Simulation summary

aluminum orthoarsenate (AlAsO$_4$) (space group Cmmm, #65); BLYP; ε$_∞$ (isotropic average) 3.856; long-wavelength refractive index n$_∞$ averaged over polarisation directions 1.964 [observed: AlAsO4 (trigonal, P3121): refractive index = 1.596 (at 589.6 nm)]
Ca3GaAsO3 (space group P63/mmc); r2SCAN+D4 (remark: doubtful); ε$_∞$ (isotropic average) 5.556; long-wavelength refractive index n$_∞$ averaged over polarisation directions 2.357
Na2In2OSe3 (space group C2); GGA-PBEsol (remark: doubtful); ε$_∞$ (isotropic average) 5.503; long-wavelength refractive index n$_∞$ averaged over polarisation directions 2.346
Ag$_2$AsN$_4$P (space group I$\bar{4}$, #82); r2SCAN+D3(BJ)-ATM; ε$_∞$ (isotropic average) 5.978; long-wavelength refractive index n$_∞$ averaged over polarisation directions 2.445
Mg2Cd3S5 (space group R-3m), -2% biaxial strain in the (10-10) plane; GGA-PBEsol (remark: doubtful); ε$_∞$ (isotropic average) 7.548; long-wavelength refractive index n$_∞$ averaged over polarisation directions 2.747
ordered In$_2$Si$_{1.5}$Ge$_{0.5}$O$_7$ (space group R$\bar{3}$m, #166); GGA-PBEsol; ε$_∞$ (isotropic average) 4.435; long-wavelength refractive index n$_∞$ averaged over polarisation directions 2.106; linear birefringence (e-ray index minus o-ray index) -0.023
ordered KI$_{1.5}$Cl$_{0.5}$ (space group P$\bar{1}$, #2); r²SCAN; ε$_∞$ (isotropic average) 3.436; long-wavelength refractive index n$_∞$ averaged over polarisation directions 1.854
ordered CdSn$_{0.5}$Si$_{0.5}$N$_2$ (space group I$\bar{4}$, #82); GGA-PBEsol (remark: doubtful); ε$_∞$ (isotropic average) 7.135; long-wavelength refractive index n$_∞$ averaged over polarisation directions 2.671
Cs2AgCl7 (space group I4/mmm), +2.4% uniaxial strain along [001]; GGA-PBEsol (remark: doubtful); ε$_∞$ (isotropic average) 5.497; long-wavelength refractive index n$_∞$ averaged over polarisation directions 2.345
CaCl$_4$Fr$_2$ (space group I4/mmm, #139); GGA-PBEsol (remark: doubtful: two programs disagree under PBEsol); ε$_∞$ (isotropic average) 2.759; long-wavelength refractive index n$_∞$ averaged over polarisation directions 1.661; linear birefringence (e-ray index minus o-ray index) 0.000
Al$_2$Se$_2$Te (space group I4$_1$md, #109); LDA; ε$_∞$ (isotropic average) 6.025; long-wavelength refractive index n$_∞$ averaged over polarisation directions 2.454; linear birefringence (e-ray index minus o-ray index) -0.086
BrCdS$_2$Sb (space group C2/m, #12); EV93; ε$_∞$ (isotropic average) 7.064; long-wavelength refractive index n$_∞$ averaged over polarisation directions 2.658
AgIrS$_2$ (space group P$\bar{3}$m1, #164), lattice fixed to that of NaIrS$_2$; r²SCAN (remark: doubtful); ε$_∞$ (isotropic average) 14.49; long-wavelength refractive index n$_∞$ averaged over polarisation directions 3.806
ordered Mg$_{0.75}$Hg$_{0.25}$O (space group C2/m, #12); GGA-PBEsol (remark: doubtful); ε$_∞$ (isotropic average) 4.667; long-wavelength refractive index n$_∞$ averaged over polarisation directions 2.160
zinc-blende ZnSe (space group F$\bar{4}$3m, #216); LDA (remark: doubtful); ε$_∞$ (isotropic average) 7.489; long-wavelength refractive index n$_∞$ averaged over polarisation directions 2.736 [observed: electronic permittivity = 5.9 (cubic), refractive index = 2.43 (IR window material)]
Mg$_2$O$_3$SZr (space group Cm, #8); GGA-PBEsol; ε$_∞$ (isotropic average) 4.390; long-wavelength refractive index n$_∞$ averaged over polarisation directions 2.095
tetragonal silver gallium disulfide; PBEsol+D3(BJ) (remark: doubtful); ε$_∞$ (isotropic average) 7.544; long-wavelength refractive index n$_∞$ averaged over polarisation directions 2.747 [observed: electronic permittivity = 5.7 (optical reflectivity), refractive index = 2.4 (chalcopyrite)]
InGaY2N4 (space group R3m); r²SCAN (remark: doubtful); ε$_∞$ (isotropic average) 6.848; long-wavelength refractive index n$_∞$ averaged over polarisation directions 2.617
anatase titanium(IV) oxide, shear strain of +3% between the [001] and [100] directions; r2SCAN+D3(BJ)-ATM; ε$_∞$ (isotropic average) 6.012; long-wavelength refractive index n$_∞$ averaged over polarisation directions 2.452 [observed: unstrained TiO2 (anatase, I41/amd): electronic permittivity = 6.25 (single crystal, from square of refractive index), refractive index = 2.52 (powder, pigment)]
H$_2$LaO$_2$Y (space group P$\bar{4}$m2, #115), 2:2 superlattice; LDA; ε$_∞$ (isotropic average) 5.047; long-wavelength refractive index n$_∞$ averaged over polarisation directions 2.247; linear birefringence (e-ray index minus o-ray index) 0.009
MgZn5TeSSe4 (space group Cm); r2SCAN+D3(BJ); ε$_∞$ (isotropic average) 6.053; long-wavelength refractive index n$_∞$ averaged over polarisation directions 2.460
AuBiO$_6$Sr$_2$ (space group C2/m, #12), (010)-plane biaxial strain: +1.6%; r2SCAN+D3(BJ)-ATM; ε$_∞$ (isotropic average) 4.953; long-wavelength refractive index n$_∞$ averaged over polarisation directions 2.226
Rb2SrMgSb2 (space group P-4m2); GGA-PBEsol (remark: doubtful); ε$_∞$ (isotropic average) 7.272; directionally averaged lattice thermal conductivity κ$_L$ at 300 K 0.824 W m-1 K-1; lattice contribution to the thermal conductivity normal to the c axis at 300 K 0.902 W m-1 K-1; lattice thermal conductivity parallel to c (300 K) 0.669 W m-1 K-1; direction-averaged lattice contribution to the thermal conductivity at 300 K with every element isotopically pure 0.827 W m-1 K-1; long-wavelength refractive index n$_∞$ averaged over polarisation directions 2.697
AgAl$_2$KS$_4$ (space group I$\bar{4}$2m, #121); AK13; ε$_∞$ (isotropic average) 3.794; long-wavelength refractive index n$_∞$ averaged over polarisation directions 1.948; linear birefringence (e-ray index minus o-ray index) 0.064